DFT results

- V2W2S7Se (Pm): PBE+D3(BJ) avg. distance from V to its 6 NNs 2.374 angstrom
- cubic K$_{2}$SiF$_{6}$, (110) facet, slab thickness = 5.7 Å: HSE06@PBE computed minimum direct band gap 8.901 eV; vs lab value: bulk K2SiF6 (Fm-3m): optical gap 9.6 eV (powder, 7.3 K, exciton peak in synchrotron VUV luminescence excitation spectrum)
- Zn$_{2}$NiPd (Pmmm, No. 47): PBE lowest zone-centre optic mode frequency (negative when imaginary) 124.8 cm-1
- TaS$_{2}$ (R-3m, No. 166), ultrathin sheet, 4L: RPBE average DOS within approximately ±0.2 eV of the Fermi level 0.479 states/eV per atom
- Pt$_{3}$Ni$_{3}$ZrHf$_{5}$Ge$_{6}$ (Pmm2, No. 25): PBE (remark: doubtful: it includes the strain energy of another functional's geometry) formation energy from the elements -0.88 eV per atom
- InAlSbBi (R3m, No. 160), neutral $\mathrm{V_{Sb}}$, 28-atom simulation cell: PBE computed largest gap near E$_{F}$ 0.230 eV, computed HOMO-LUMO energy gap ΔE$_{HL}$ 0.000 eV
- TiHfSbP (P6$_{3}$mc, No. 186), $\mathrm{Cl_{P}}$, 1-in-8 replacement: PBE substitution energy 2.03 eV
- ZnBeO$_{2}$ (I-42d, No. 122), (110) facet, slab thickness = 4.5 Å: LDA (remark: doubtful: it includes the strain energy of another functional's geometry) surface formation energy 1.79 J/m²
- MoVS$_{2}$Se$_{2}$ (P-6m2, No. 187), neutral $\mathrm{Vac_{Se}}$, 24-atom cell, chemical potentials of the pure elements: PBE+D3(BJ) ΔE$_{f}$ 2.01 eV
- wurtzite MgTe (P6$_{3}$mc, No. 186), (10-10) facet, slab thickness = 11.9 Å: PBEsol electron affinity 3.43 eV
- CuPt-ordered GaAlAs2 (R3m), (11-20) surface, 6.0 Å film: HSE06@PBE computed band gap 0.81 eV
- Al$_{2}$GaSb$_{3}$ (Cm, No. 8), neutral $\mathrm{V_{Al}}$ (site 1 of 3), 36-atom simulation cell: WC computed largest gap near E$_{F}$ 0.545 eV, computed HOMO-LUMO energy gap ΔE$_{HL}$ 0.000 eV
- Mo$_{2}$W (Fmmm, No. 69), (001) facet, slab thickness = 6.7 Å: optB86b-vdW work function Φ 4.81 eV
- AlNbHfC (P-3m1, No. 164), $\mathrm{B_{C}}$ (next to 6 Nb), 1-in-8 replacement: PBE average DOS within approximately ±0.4 eV of the Fermi level 0.353 states/eV per atom
- AlScIn$_{2}$O$_{6}$ (P-6m2, No. 187), neutral $\mathrm{V_{Sc}}$, 40-atom cell, chemical potentials of the pure elements: PW91 (remark: doubtful: it includes the strain energy of another functional's geometry) ΔE$_{f}$ 12.95 eV
- Zr$_{2}$SiGe (Pmn2$_{1}$, No. 31): PBEsol formation energy from the elements -0.96 eV per atom
- ZrHf$_{3}$Se$_{8}$ (P-3m1, No. 164), neutral $\mathrm{V_{Hf}}$ (site 1 of 2), 36-atom cell, chemical potentials of the pure elements: PET-OMat-S+D3(BJ) (machine-learned potential) ΔE$_{f}$ 7.14 eV
- AlMoTi$_{2}$ (Fm-3m, No. 225), (110) facet, slab thickness = 4.4 Å: PBEsol average DOS within approximately ±0.2 eV of the Fermi level 1.565 states/eV per atom
- In$_{2}$PAs (R3m, No. 160), neutral $\mathrm{V_{P}}$, 28-atom simulation cell: r2SCANh computed largest gap near E$_{F}$ 0.775 eV, computed HOMO-LUMO energy gap ΔE$_{HL}$ 0.108 eV, highest spin moment of any atom 0.076 μB
- NbGaO$_{4}$ (Pmc2$_{1}$, No. 26), neutral $\mathrm{V_{Ga}}$, 24-atom simulation cell: PBE total spin magnetic moment of the cell 1 μB, highest spin moment of any atom 0.389 μB
- Sn$_{3}$HfO$_{8}$ (P2/m, No. 10): PBE a-axis length 4.846 angstrom, lattice parameter b 3.233 angstrom, c-axis length 9.689 angstrom
- NiCu (C2/m): PBEsol net magnetic moment μ 0.09 Bohr magnetons per atom
- Sn$_{4}$ZrHf$_{3}$Te$_{16}$, ultrathin sheet: r2SCAN (remark: doubtful: it includes the strain energy of another functional's geometry) mixing energy relative to isostructural ZrSnTe$_{4}$ and HfSnTe$_{4}$ sheets -0.039 meV/atom
- Ga$_{3}$InTe$_{2}$Se$_{2}$ (P3m1, No. 156): HSE06@PBE computed largest gap near E$_{F}$ 0.966 eV, computed HOMO-LUMO energy gap ΔE$_{HL}$ 0.966 eV
- GeSi3O8 (P-4), Al substituting for Si (site 2 of 2), 1 in 6: PBE computed largest gap near E$_{F}$ 4.892 eV, computed HOMO-LUMO energy gap ΔE$_{HL}$ 0.000 eV
- PdSi (P213), Sn substituting for Si, 1 in 16: PBE average DOS within approximately ±0.4 eV of the Fermi level 0.385 states/eV per atom
- SnHfO$_{4}$ (Pmn2$_{1}$, No. 31): PBEsol a-axis length 3.207 angstrom, lattice parameter b 9.606 angstrom, c-axis length 4.806 angstrom, crystallographic density D$_{x}$ 8.101 g/cm3, average distance from each atom to its closest neighbor 2.071 angstrom, avg. distance from Sn to its 6 NNs 2.072 angstrom
- Ge$_{2}$N$_{2}$O (Cc, No. 9), (010) facet, slab thickness = 5.4 Å: PBEsol surface formation energy 1.10 J/m²
- Si$_{2}$GeN$_{4}$ (P2$_{1}$/m, No. 11), $\mathrm{S_{N}}$ (site 2 of 4), 1-in-16 replacement: PBEsol (remark: doubtful) substitution energy 4.43 eV
- GeC5Si2 (Cm), (010) surface, 6.0 Å film: PBE computed minimum direct band gap 0.590 eV
- Nb$_{2}$YLaO$_{8}$ (C2, No. 5): SevenNet-0 (machine-learned potential) volume 13.6 A^3/atom
- Ni$_{2}$GeSi (P2$_{1}$/m, No. 11), (001) facet, slab thickness = 5.7 Å: PBEsol average DOS within approximately ±0.2 eV of the Fermi level 0.510 states/eV per atom